PET-OMat-S (machine-learned potential) gives AuInTe (P6_3/mmc, No. 194) (remark: without LO-TO splitting) a maximum zone-center phonon frequency (no LO-TO splitting) of 119 cm^-1.
PBEsol gives CrMoSb4 (P2/m, No. 10) a min. Cr–1NN distance of 2.675 angstrom and a longest center-to-vertex distance in the Cr coordination polyhedron of 2.699 angstrom.
PET-OMat-S (machine-learned potential) predicts that Al3NiPt (P3m1, No. 156) ((11-20) in-plane biaxial strain of -1%) has an average volume per atom of 15 A^3/atom.
LAK predicts that ordered Hf0.25Ti0.75Si (P2_1/m, No. 11) (P21/m chemical order, 40% hetero-pairs) has a mean density of states in a window of roughly ±0.4 eV centred on EF of 0.334 states/eV per atom.
revPBE gives InScYN3 (P3m1, No. 156) (remark: doubtful) a mh* (harmonic average over directions) of 0.555 m0.
PBEsol gives CrMo4Zr3N8 (P3m1, No. 156) (-0.8% axial strain in the [0001] direction) (remark: doubtful) a ⟨ε⊥⟩ of 0.244 %.
r²SCAN predicts that Sr2HfNbO6 (I4/m) (-0.75% biaxial strain in the (100) plane) has an average volume per atom of 13 A^3/atom.
PBE+U predicts that Ni2K2RbO4 (Cmcm, No. 63) has an average volume per atom of 17 A^3/atom.
PBEsol predicts that Cu4In3GaO8 (P-3m1) (+1.5% biaxial strain in the (0001) plane, other dimensions held) has an energy relative to the unstrained structure of 4.130 meV atom⁻¹ and an average in-plane normal stress (+ tensile, − compressive) of 3.669 GPa.
LDA gives AlBP2 (R3m) a bulk modulus K of 111 GPa.
r²SCAN gives Co3NiSi8 (C2/m) a ΔEf of -0.4 eV atom⁻¹.
SevenNet-0 (machine-learned potential) predicts that corundum-type In2O3 (R-3c) (remark: without LO-TO splitting) has a maximum zone-center phonon frequency (no LO-TO splitting) of 548 cm^-1. Experiment gives it a highest zone-centre phonon of 590 cm⁻¹ (the highest Raman-active mode, of Eg symmetry, at room temperature, by Raman scattering, on a powder).
PBEsol gives Ga2MnSiO6 (P-6m2, No. 187) an average volume per atom of 10 A^3/atom.
PBE gives ZrTi3Si4 (Cc) a ΔEf of -0.8 eV atom⁻¹.
LDA predicts that petedunnite (ZnCaSi2O6) (C2/c, No. 15) has a length of lattice vector a of 9.729 angstrom, a lattice parameter b of 8.796 angstrom, a cell length c of 5.210 angstrom, a ρ of 3.983 g/cm3, an average nearest-neighbor distance ⟨dNN⟩ of 1.726 angstrom and a β (conventional cell) of 105.5 deg. As measured, it has a = 9.796, b = 8.978, c = 5.251 Å (X-ray diffraction, on the paper's own axes).
PBEsol gives PtIrTaW (Pmm2, No. 25) an average volume per atom of 15 A^3/atom.